DFT results

Lu5N4 [R-3m]
functional: rVV10
lowest optical phonon frequency at Γ (imaginary shown as negative): 49.08 cm⁻¹

orthorhombic Al3In2MgY3La3 [Imm2]
functional: hybrid DFT (HSE06)
speed of sound (shear waves, polycrystal): 2.567 km s⁻¹
Debye temperature ΘD from the average sound velocity: 282.4 K

tetragonal Mo7Ti [P4/mmm]
functional: r2SCAN+rVV10
D(E) averaged from about 0.2 eV below to about 0.2 eV above EF: 0.489 states/eV per atom

trigonal TiSi4C5 [P3m1]
functional: SCAN+rVV10
ΔHf: -0.27 eV/atom

trigonal In3CuCo [P3m1]
functional: DFT (r2SCAN)
cell volume per atom: 18.1 A^3/atom

tetragonal V2WNbGe2 [P4mm]
functional: DFT (PBEsol)
remark: doubtful: the cell is unstable against strain in DFT
c11: 199.2 GPa
c12: 274.8 GPa
c13: 149.5 GPa
c33: 368.7 GPa
c44: 74.43 GPa

SnSi4C5 [Imm2]
functional: PET-OMAD-S (machine-learned potential)
shear modulus (VRH average): 142.6 GPa
E_VRH: 343.2 GPa
Hill-averaged Poisson ratio: 0.204
empirical-model Hv: 21.53 GPa
longitudinal sound velocity vl (polycrystalline): 9.464 km s⁻¹
speed of sound (shear waves, polycrystal): 5.773 km s⁻¹

triclinic RuLaBa2O6 [P-1], at 16 GPa
functional: DFT (PBEsol)
remark: not the ground state
maximum local spin moment: 1.587 Bohr magnetons
expt.: RuLaBa2O6 (P-1) at ambient pressure: ordered moment = 1.96 μB (powder, for Ru, neutron diffraction)

tetragonal Zn4CaSe5 [I-4m2]
functional: hybrid DFT (HSE06)
theoretical E_gap: 2.39 eV

Ta10NiPt [C2/m]
functional: MACE-MPA-0 (machine-learned potential)
Debye temperature ΘD from the average sound velocity: 245.8 K

zinc-blende mercuric selenide [F-43m], (110) in-plane biaxial strain of +2%
functional: BEEF-vdW
remark: without LO-TO splitting
highest optical phonon frequency at Γ: 101 cm⁻¹
expt.: unstrained HgSe (F-43m): highest zone-centre phonon = 132 cm⁻¹ (far-infrared reflectivity)

trigonal ZnLiRbF6 [P312], [0001] axis strained uniaxially by -0.75%
functional: DFT (r2SCAN)
lowest optical phonon frequency at Γ (imaginary shown as negative): 62.57 cm⁻¹

Sr2PbSnO6 [P21/c], at 4 GPa
functional: HSE12
theoretical E_gap: 2.96 eV

Pd2CuZn [P-1]
functional: DFT (r2SCAN)
lattice parameter a: 2.793 Å
b: 4.442 Å
c: 4.778 Å
mass per unit volume: 10.28 g/cc
mean nearest-neighbor separation: 2.606 Å
average distance from Cu to its 12 nearest neighbors: 2.697 Å

triclinic Zn3AgCu2Pd6 [P-1]
functional: DFT (r2SCAN)
average distance from Ag to its 12 nearest neighbors: 2.763 Å

Rh3Pd3Zn3InGa2 [Cmm2], at 8 GPa
functional: DFT (PBEsol)
cell volume per atom: 13.5 A^3/atom

monoclinic GaMnP2O8 [C2]
functional: hybrid DFT (HSE06)
mass per unit volume: 3.052 g/cc
mean nearest-neighbor separation: 1.582 Å
lattice parameter a: 6.064 Å
b: 7.629 Å
c: 7.405 Å
interaxial angle β in the conventional cell: 92.17 °

MgHg2ZnS4 [R3m]
functional: PET-OMat-S (machine-learned potential)
ΔHf: -0.60 eV/atom

hexagonal AuHf4C2P [P-6m2]
functional: DFT (PBEsol)
cell volume per atom: 15.4 A^3/atom

rhombohedral Ga2In3As4Sb [R3m]
functional: PET-OMAD-S (machine-learned potential)
c44: 0.80 GPa
Hill-averaged Poisson ratio: 0.420
empirical-model Hv: 1.327 GPa
longitudinal sound velocity vl (polycrystalline): 3.389 km s⁻¹
speed of sound (shear waves, polycrystal): 1.261 km s⁻¹
Debye temperature ΘD from the average sound velocity: 141.7 K

Ti3MoCu2 [P4/mmm]
functional: DFT (PBEsol)
D(E) averaged from about 0.4 eV below to about 0.4 eV above EF: 1.097 states/eV per atom

orthorhombic Zn2Cd3Se2Te3 [Imm2], (010) in-plane biaxial strain of -1%
functional: hybrid DFT (HSE06)
remark: without LO-TO splitting
highest optical phonon frequency at Γ: 199 cm⁻¹

tetragonal cadmium thioaluminate (CdAl2S4) [P-42m]
functional: MACE-MPA-0 (machine-learned potential)
ΔHf: -0.95 eV/atom

tetragonal Zn2Sr3Ba [P4mm], [001] axis strained uniaxially by +2%
functional: r2SCAN+SOC
cell volume per atom: 39.4 A^3/atom

hexagonal MoHfP [P-62m], in the HfTiP lattice
functional: DFT (LDA)
D(E) averaged from about 0.2 eV below to about 0.2 eV above EF: 0.429 states/eV per atom

10H-SiC [P3m1], +0.5% uniaxial strain along [0001]
functional: HSE06+BSE
real part of the complex refractive index at 589 nm with excitonic effects: 2.642
expt.: unstrained SiC (4H, P63mc): refractive index = 2.7 (298 K)

cubic VScF6 [Fm-3m]
functional: rSCAN
magnetic moment: 0.25 μ_B/atom

TiRh2In [P4/mmm]
functional: hybrid DFT (HSE06)
remark: without LO-TO splitting
highest optical phonon frequency at Γ: 280 cm⁻¹

rhombohedral tungsten hexachloride (WCl6) [R-3]
functional: HSE06+D3
remark: without LO-TO splitting
highest optical phonon frequency at Γ: 418 cm⁻¹
expt.: highest zone-centre phonon = 409 cm⁻¹ (powder, 295 K, FT-Raman)

triclinic GaAlLi2S3Se [P1]
functional: r2SCAN+D3(BJ)-ATM
ΔHf: -1.33 eV/atom

tetragonal AlCu2CaS4 [I-42m], in the CaAg2AlS4 lattice
functional: hybrid DFT (HSE06)
theoretical E_gap: 0.00 eV

Heusler AlPd2Hf
functional: TASK
D(E) averaged from about 0.4 eV below to about 0.4 eV above EF: 0.479 states/eV per atom